r²SCAN+rVV10 gives wurtzstannite Cu2HgGeS4 a flatness of the equilibrium shape of 1.248, a share of the equilibrium shape on its main form of face of 45 % and a mean surface energy of the equilibrium shape of 0.48 J/m².
r²SCAN+U gives Mg24Ni7CoO32 in Pm-3m a largest atomic moment of 2.56 μB, a magnetisation of 0.02 T and a lead of parallel spins over the best other order of -134 meV per magnetic atom.
r2SCAN predicts that HfRhGe in No. 189 has a density of 12.02 g/cm³, an energy above competing phases of 9 meV/atom, a cohesive energy of 6.15 eV/atom and a states at Fermi level of 0.56 per eV per atom.
r2SCAN predicts that Zr2Al3 in Cmmm has a formation energy of -0.51 eV per atom. When Zr2Al3 (orthorhombic Zr2Al3 type (oF40), Fdd2) is measured, the formation enthalpy is -298 kJ/mol, or -0.6177 eV/atom (298 K, solution calorimetry in liquid Al).